Formula	Symmetry	Functional	Volume [Å³/atom]	experimental value
SrGaO2Cl	C2/m	r2SCAN	17.8	-
C₁₂H₁₆F₄O₄	P1̄	r2SCAN+rVV10	8.3	volume = 9.14 Å³/atom (291 K, diffraction)
Nb₃FeBi₆O₁₈	P1	r2SCAN+U	13.7	-
Al₇Mg	Fm3̄m	r2SCAN	16.6	-